rutile platinic oxide; SevenNet-l3i5 (machine-learned potential); V/N 11.4 A^3/atom
PtHfS$_{4}$ in P2/m, No. 10; PET-OMat-S+D3(BJ) (machine-learned potential); V/N 19.9 A^3/atom
K$_{2}$Si$_{2}$O$_{5}$ (dipotassium disilicate) in I4$_{1}$/a, No. 88, -2% biaxial strain in the (110) plane; GGA-PBEsol; V/N 16.2 A^3/atom; vs lab value: unstrained K2Si2O5 (Cc): volume = 15.15 Å³/atom (150 K, diffraction)
VCoNiSi3 in R3m, +1.2% uniaxial strain along [0001]; GGA-PBEsol; V/N 13.0 A^3/atom
Ge$_{2}$Sb$_{2}$SeTe$_{4}$ in Cm, No. 8; GGA-PBEsol; V/N 28.9 A^3/atom
TiN (titanium(III) nitride) in Fm$\bar{3}$m, No. 225, at 9 GPa; GGA-PBE; V/N 9.3 A^3/atom; vs lab value: TiN (Fm-3m) at ambient pressure: volume = 9.51 Å³/atom (diffraction)
NbTaN$_{2}$ in Imm2, No. 44, +3% biaxial strain in the (001) plane; GGA-PBEsol; V/N 11.1 A^3/atom
Sn$_{2}$Ge$_{5}$Si$_{5}$ in P1, No. 1; PET-OMAD-S (machine-learned potential); V/N 23.2 A^3/atom
HfPbO$_{2}$S in P4/mmm, No. 123, at 2.5 GPa; PET-OMAD-S (machine-learned potential); V/N 16.7 A^3/atom
LaLuAl2O6 in I-42m, +1.5% biaxial strain in the (001) plane; PET-OMat-S (machine-learned potential); V/N 10.8 A^3/atom
Mo$_{2}$W$_{3}$ in C2/m, No. 12, +1% biaxial strain in the (010) plane; EAM (force field); V/N 16.1 A^3/atom
MoW$_{2}$O$_{9}$ in Cmmm, No. 65, at 10 GPa; PET-OMAD-S (machine-learned potential); V/N 14.2 A^3/atom
MoPt2-type Pt$_{2}$V, +2.4% biaxial strain in the (100) plane; MEAM (force field); V/N 14.7 A^3/atom; vs lab value: unstrained Pt2V (Immm): volume = 14.39 Å³/atom (diffraction)
TiSiC2 in P-4m2; GGA-PBE; V/N 11.8 A^3/atom
alpha-germanium(II) telluride, -1.5% biaxial strain in the (0001) plane; GGA-PBEsol; V/N 25.8 A^3/atom; vs lab value: unstrained GeTe (Fm-3m): volume = 26.81 Å³/atom (diffraction)
GeSi$_{11}$ in P$\bar{4}$m2, No. 115, +2.4% biaxial strain in the (001) plane; LDA; V/N 20.3 A^3/atom